First-principles data

Compound	Space group	System	observed	Method	Remark	Result
Ir2Cu2Ni	C2/m, #12	-	-	HSE06	-	lowest optical phonon at the zone centre (negative if imaginary) 64.82 cm⁻¹
SnPbSi	P-3m1	-	-	WC	-	calculated band gap 0.0 eV
alpha-PbO2	Pbcn, #60	uniaxially strained by -0.5% along [100]	unstrained PbO2 (Pbcn): volume 13.49 Å³/atom (diffraction)	SCAN	-	volume 14 Å³ per atom
CaPbF6	Fm-3m, #225	under an applied pressure of 2 GPa	-	PBEsol	-	static permittivity 6
alpha-quartz GeO2	P3121	-0.8% uniaxial strain along [1-100]	unstrained GeO2 (hexagonal, quartz type, P3121): band gap 6.6 eV	HSE12s	-	calculated band gap 5.9 eV
Zr2PtS6	P-3m1	+1% uniaxial strain along [1-100]	-	HSE06+D3	-	calculated band gap 1.3 eV
Ag2CdGeS2Te2	C2, #5	-	-	LDA	-	energy of formation -0.2 eV per atom
ordered RbIBr0.5Cl1.5	R3m, #160	-	-	RPA@r²SCAN	-	energy of mixing from RbIBr2 and RbICl2 in the R-3m structure 3.171 meV/atom
SrZn2F6	P-31m, #162	uniaxially strained by -1% along [1-100]	-	HSE06+BSE	-	binding energy of the lowest direct exciton 1.744 eV; energy of the lowest bright exciton 5.956 eV; refractive index at 589 nm with excitons 1.522
Ga3BP4	R3m, #160	uniaxially strained by -2% along [0001]	-	PBEsol	-	lowest optical phonon at the zone centre (negative if imaginary) 65.42 cm⁻¹
Y2MoO6	I-42m	-	-	TM	doubtful	hole mass (harmonic mean over directions) 2.279 m_e
Nb2WSi6	C222	-	-	WC	-	density of states within about 0.2 eV of the Fermi level 0.332 states/eV per atom
Hf2AlSi2	Immm, #71	-	-	PBEsol	-	bulk modulus 147 GPa
NbS	Cmcm, #63	-	NbS (P-6m2): volume 15.55 Å³/atom (diffraction)	r²SCAN	-	volume 16 Å³ per atom
Cd3SbClI2	Pm, #6	-	-	MACE-MPA-0 (machine-learned potential)	-	energy of formation -0.6 eV per atom
In2GaAl3P6	P3m1, #156	-	-	PBEsol	doubtful	static permittivity 12
BaLu2As2	I4/mmm	on the lattice of BaSc2As2	-	r²SCAN	-	resistivity at 300 K 70 μΩ cm
NaHS	I4/m, #87	under biaxial strain of -2.4% in the (001) plane	-	r²SCAN	without LO-TO splitting	top optical phonon 2468 cm⁻¹
NbCu2	I4/mmm	-	-	SevenNet-0 (machine-learned potential)	-	lowest optical phonon at the zone centre (negative if imaginary) 120.6 cm⁻¹
Cu2GaBTe4	I-4, #82	uniaxially strained by +1% along [100]	-	r²SCAN	without LO-TO splitting	top optical phonon 480 cm⁻¹
Ca4NPTe	Cmcm, #63	-	-	PBEsol	-	transverse speed of sound in a polycrystal 3.277 km/s; elastic Debye temperature 377.7 K
Ag2PtF6	R-3, #148	shear strain of +2.25% between the [1-100] and [0001] directions	-	r²SCAN	without LO-TO splitting	top optical phonon 573 cm⁻¹
Rb4AuI2Cl	P2/m, #10	-	-	SevenNet-l3i5+D3(BJ) (machine-learned potential)	-	bulk modulus 13 GPa
CaLaZn3In	P3m1, #156	-	-	MACE-MPA-0 (machine-learned potential)	-	bulk modulus 43 GPa